Calculated properties

trigonal tellurium (No. 154), -0.5% [1-100] uniaxial strain
functional: SevenNet-0+D3(BJ) (machine-learned potential)
remark: doubtful: this method may have relaxed the cell to another structure than the given one
strain-induced change in total energy: 0.013 meV atom⁻¹
axial stress under uniaxial loading (tensile positive): -0.038 GPa

ZB indium(III) phosphide, under biaxial strain of -1% in the (001) plane
functional: GFN1-xTB (tight binding)
volume: 26 Å3/atom
measured: unstrained InP (F-43m): volume 25.27 Å³/atom (diffraction)

ordered Na0.5Li0.5Cl (No. 38)
functional: PET-OMAD-S (machine-learned potential)
remark: without LO-TO splitting
highest optical phonon frequency at Γ: 384 1/cm

ZrMoN2 (No. 194), pressurized to 4 GPa
functional: revPBE+SOC
volume: 11 Å3/atom

BiScSeTe2, 2D form, +4.8% uniaxial strain along the shortest lattice vector, other dimensions fixed
functional: DFT (PBEsol)
strain-induced change in total energy: 12.90 meV atom⁻¹
in-plane uniaxial stress (+ tensile, − compressive): 2.949 N/m

Hf2N2S (No. 164)
functional: DFT (PBE)
calculated minimum vertical band gap: 1.954 eV

LaSb5O12 (R-3m)
functional: MACE-MPA-0 (machine-learned potential)
ΔE_f: -1.9 eV/atom

Li2CoCl4 (No. 65)
functional: r2SCANh
remark: doubtful: the cells may differ in a second way, such as a distortion that only some of them made, so their differences needn't come from the stated change
calculated band gap: 2.6 eV

ordered Sc0.6In0.4N (No. 166), under biaxial strain of -0.75% in the (0001) plane
functional: DFT (PBE)
strain-induced change in total energy: 1.858 meV atom⁻¹
mean biaxial stress (tension positive): -3.292 GPa

Ca2TiSnO6 (P4/mmm)
functional: rigid-ion Morse (force field)
shear modulus (VRH average): 99.33 GPa
Hill-averaged Young's modulus: 248.6 GPa
elastic modulus C11: 301.7 GPa
elastic modulus C12: 96.33 GPa
elastic modulus C13: 98.91 GPa
elastic modulus C33: 308.7 GPa

SnPbHf2O6 (No. 38)
functional: DFT (PBE)
effective mass of electrons: 0.35 m_0

SrAg2As2 (I4/mmm)
functional: DFT (PBE)
ΔE_f: -0.5 eV/atom

zinc-blende gallium(III) arsenide, +1% [110] uniaxial strain
functional: RPBE
remark: without LO-TO splitting
highest optical phonon frequency at Γ: 248 1/cm
measured: unstrained GaAs (F-43m): highest zone-centre phonon 267.5 cm⁻¹ (zone-centre TO phonon)

C14 ZrMn2, -0.75% [11-20] uniaxial strain
functional: DFT (PBEsol)
volume: 14 Å3/atom

RbLi6BiO6 (R-3m)
functional: MACE-MPA-0 (machine-learned potential)
lowest optical phonon frequency at Γ (imaginary shown as negative): 80.07 1/cm

SrTiO3 (strontium titanium oxide) (No. 99), under biaxial strain of +1.6% in the (001) plane
functional: DFT (PBE)
remark: doubtful
hole effective mass m_h* harmonically averaged over directions: 1.208 m_0

α-copper indium selenide, under biaxial strain of -1% in the (001) plane
functional: DFT (PBEsol)
calculated band gap: 0.0 eV
measured: unstrained CuInSe2 (I-42d): band gap 1.04 eV (298 K)

FeCo2O4 (Fd-3m)
functional: DFT (PBE)
volume: 10 Å3/atom

NiCoO2 (No. 166), in the unit cell of PtCoO2
functional: DFT (PBE)
magnetic moment per atom: 0.2 μB/atom

InScMn2O6 (No. 164), AFM, alternating (0001) planes
functional: DFT (PBEsol)
DOS within ~0.2 eV of E_F: 0.134 states/eV per atom
maximum atom-resolved spin moment: 3.323 μB
energy relative to the FM-initialized state: -1.40 meV per Mn atom

CsCl-type VRu, under biaxial strain of -1% in the (001) plane
functional: SevenNet-l3i5 (machine-learned potential)
remark: without LO-TO splitting
highest optical phonon frequency at Γ: 58 1/cm

MoSeTe (No. 160), sheared by +4.5% between the [1-100] and [0001] axes
functional: PBE+D3(BJ)
remark: doubtful
effective mass of electrons: 0.53 m_0

RuCoNiSi6 (No. 156), pressurized to 4.5 GPa
functional: DFT (PBE)
calculated band gap: 0.0 eV

ordered Si0.25Ge0.75C (No. 215), +2% [001] uniaxial strain
functional: PBE0@PBE
calculated band gap: 3.0 eV